DFT results

Task: estimate the r²SCAN+rVV10 result for Sr3Cu2AuAs3 in #63.
Answer: mass density 6.57 g/cc, energy relative to competing phases -1 meV/atom and E_coh 3.99 eV atom⁻¹

Task: estimate the r²SCAN result for Na2Ga2O(BO3)2 in #149.
Answer: calculated minimum direct band gap 4.51 eV

Q: What does r²SCAN give for FeO(OH) in #198?
A: The calculated minimum direct band gap is 1.20 eV.

Q: What does r²SCAN give for Mn4Ir6P in I4/mmm?
A: The enthalpy of formation is -0.42 eV atom⁻¹.

Task: estimate the r²SCAN result for EuHfP2 in #166.
Answer: volume per atom 21.4 A^3/atom

Q: What does GGA-PBE give for CrB-type NdPt?
A: The shear modulus G is 29.9 GPa and the Young's modulus is 81 GPa.

Task: estimate the r²SCAN+rVV10 result for SBr4 in #198.
Answer: volume per atom 32.6 A^3/atom

Task: estimate the GGA-PBEsol result for Cs2ThF6 in #147.
Answer: volume per atom 21.6 A^3/atom

Q: What does GGA-PBEsol give for Cu4SnS5 in #82?
A: The volume per atom is 18.3 A^3/atom.

When NbBe12 (I4/mmm) is measured, the density is 2.91 g/cm³ (tetragonal, X-ray density).
Task: estimate the GGA-PBE result for NbBe12 in #139.
Answer: mass density 2.96 g/cc, energy relative to competing phases -4 meV/atom, E_coh 4.13 eV atom⁻¹ and electronic DOS g(EF) 0.22 per eV per atom

Experiment gives SrAl2O4 (P21) an optical gap of 6.5 eV (onset of fundamental absorption in VUV spectra).
Q: What does HSE06 give for SrAl2O4 in #7?
A: The calculated minimum direct band gap is 5.64 eV.

Q: What does r²SCAN+rVV10 give for ilmenite-type LiAsO3?
A: The calculated bandgap is 4.64 eV.

When ZrB (Fm-3m) is measured, the density is 6.7 g/cm³ (NaCl type, X-ray).
Q: What does GGA-PBE give for rock-salt ZrB?
A: The mass density is 5.75 g/cc, the energy relative to competing phases is 372 meV/atom, the E_coh is 6.61 eV atom⁻¹ and the electronic DOS g(EF) is 0.59 per eV per atom.

Q: What does r²SCAN give for K5Ni2O6 in #5?
A: The calculated bandgap is 0.21 eV.

Task: estimate the HSE06 result for SrLuCuTe3 in Pnma.
Answer: calculated bandgap 1.33 eV

Task: estimate the r²SCAN+rVV10 result for KPdZr2Te6 in R-3 (remark: the magnetic order is undecided).
Answer: net spin moment 0.10 μB per atom

Task: estimate the r²SCAN result for MoOsIr in #11.
Answer: enthalpy of formation -0.24 eV atom⁻¹

Task: estimate the derived from G0W0@HSE06 result for Ca3AsCl3 in Pm-3m.
Answer: Eg(G0W0) − Eg(HSE06) 1.37 eV

Q: What does HSE06 give for LuNbO4 in P4/nbm?
A: The calculated bandgap is 5.13 eV.

Task: estimate the PBEsol+U+V result for AlCrO3 in #155 (element: Cr).
Answer: average Hubbard interaction ⟨U⟩ by the linear-response (LR) method 6.42 eV, linear-response inter-site V averaged over the ligands 0.95 eV and d-state share of the valence band edge calculated with PBEsol+U+V 17 %

Task: estimate the an optimally tuned hybrid with spin-orbit coupling result for schiavinatoite (NbBO4).
Answer: calculated bandgap 4.65 eV

Measurements on SrMnO3 (Pm-3m) find an ordered moment of 2.6 μB (for Mn, 77 K, neutron diffraction).
Task: estimate the r²SCAN+U result for SrMnO3 in Pm-3m.
Answer: max. atomic moment 2.51 μ_B, saturation magnetization 0.00 T and energy of the lowest non-ferromagnetic order relative to the ferromagnetic state -75 meV per magnetic atom

Q: What does r²SCAN+rVV10 give for ordered SrMnSb0.5As1.5 in #44?
A: The mass density is 5.44 g/cc.

Q: What does r²SCAN give for WMn6Ir6 in #139?
A: The max. atomic moment is 3.64 μ_B, the saturation magnetization is 0.00 T, the unsigned degree of spin polarisation at EF is 0.0 % and the energy of the lowest non-ferromagnetic order relative to the ferromagnetic state is -308 meV per magnetic atom.